We ran GGA-PBE on NiCoSi [F-43m] (with the lattice vectors of PtNiSi) and found that its magnetic moment is 0.59 μB/atom.
We ran AM05 on Cu2Co3 [C2/m] ((100) biaxial strain, ε∥ = +1.6%, ε⊥ = 0) and found that its magnetic moment is 0.96 μB/atom.
When Zn2CoW2O8 [C2/c] is calculated with PBE+U, the magnetic moment is 0.08 μB/atom.
When perovskite-type Rh3GdB (ε_[001] = -1.2%, uniaxial) is calculated with GGA-PBEsol, the magnetic moment is 1.40 μB/atom. As measured, unstrained Rh3GdB (cubic perovskite, Pm-3m) has a saturation moment per atom of 1.384 μB (powder, in a saturating field, SQUID magnetometry).
When RuCrCN [R3m] is calculated with AM05, the magnetic moment is 0.34 μB/atom.
When antiperovskite tetracobalt nitride (FM) is calculated with GGA-PBEsol, the magnetic moment is 1.23 μB/atom.
We ran SCAN on alpha-MnAs [P63/mmc] and found that its magnetic moment is 1.71 μB/atom. In the lab, MnAs (P63/mmc) shows a saturation moment per atom of 1.7 μB (NiAs type).
We ran RPBE on AgNi [R-3m] and found that its magnetic moment is 0.13 μB/atom.
We ran PBE+D3(BJ) on ordered FeS0.75Te0.25 [P4mm] and found that its magnetic moment is 0.04 μB/atom.
When YFeAsS [P4/nmm] (FM) is calculated with PW91, the magnetic moment is 0.47 μB/atom.
When Cu2AuTi [P4/mmm] ((001) biaxial strain, ε = -3%) is calculated with GGA-PBEsol, the magnetic moment is 0.14 μB/atom.
When VSnS4 [P2/m] is calculated with LDA (VWN), the magnetic moment is 0.08 μB/atom.
We ran GGA-PBEsol on AlRhNiCo [I-4m2] and found that its magnetic moment is 0.52 μB/atom.
We ran GGA-PBEsol on MnHfSr2O6 [P4/mmm] (remark: not the ground state) and found that its magnetic moment is 0.30 μB/atom.
When PdCoFe2 [P4/mmm] (under +1.5% shear between [100] and [001]) is calculated with WC, the magnetic moment is 1.84 μB/atom.
When BiCuCoAg [P3m1] is calculated with GGA-PBEsol, the magnetic moment is 0.24 μB/atom.
We ran GGA-PBEsol on Fe3NiN [Pm-3m] (+1.5% uniaxial strain along [110], other dimensions held) and found that its magnetic moment is 1.56 μB/atom. In the lab, unstrained Fe3NiN (Pm-3m) shows a saturation moment per atom of 1.44 μB.
When α-AlCe3 is calculated with GGA-PBEsol, the magnetic moment is 0.31 μB/atom.
When CuVOTe [P4/nmm] (+1% biaxial strain in the (001) plane, other dimensions held) is calculated with GGA-PBE, the magnetic moment is 0.53 μB/atom.
When FeCoMnNi [Pmmm] is calculated with GGA-PBEsol, the magnetic moment is 1.04 μB/atom. Experiment gives FeCoMnNi (fcc, Fm-3m) a saturation moment per atom of 0.19 μB (as-cast, not at 0 K).
We ran r²SCAN on Mn2Y2O7 [Fd-3m] and found that its magnetic moment is 0.55 μB/atom. Measurements on it find a saturation moment per atom of 0.4818 μB (powder, 5 K, magnetization versus field).
We ran PBE+U on VBi4Al7O18 [P2] and found that its magnetic moment is 0.07 μB/atom.
When CoIr [R-3m] (ε_[11-20] = +1.6%, uniaxial) is calculated with GGA-PBE (remark: not the ground state), the magnetic moment is 0.86 μB/atom.
When TaRuO4 [Cmmm] is calculated with r²SCAN, the magnetic moment is 0.18 μB/atom.
We ran GGA-PBEsol on CrTlS2 [R-3m] (remark: not the ground state) and found that its magnetic moment is 0.00 μB/atom. Measurements on CrTlS2 (phase not stated) find a saturation moment per atom of 0.497 μB (powder, 3 K).
We ran r²SCAN on Mo2FeKO8 [P-3m1] and found that its magnetic moment is 0.42 μB/atom.
When CrTlCoO4 [Imma] is calculated with r²SCAN, the magnetic moment is 0.00 μB/atom.
When Fe [Im-3m] (spins alternating (110) planes) is calculated with DFT-LDA, the magnetic moment is 0.00 μB/atom. Measurements on Fe (bcc, Im-3m) find a saturation moment per atom of 2.2 μB (0 K).
We ran GGA-PBEsol on FeRuBi2O6 [R3] and found that its magnetic moment is 0.39 μB/atom.
When Co3Hf3Ge2Si [P-6] is calculated with RPBE, the magnetic moment is 0.15 μB/atom.
We ran GGA-PBEsol on a two-dimensional structure of VTaSe2S2 (with the lattice vectors of TaSnSe2S2) and found that its magnetic moment is 0.33 μB/atom.
We ran GGA-PBE on Ru2SnPb3O9 [P4/mmm] ((110) biaxial strain, ε = +1.5%) and found that its magnetic moment is 0.26 μB/atom.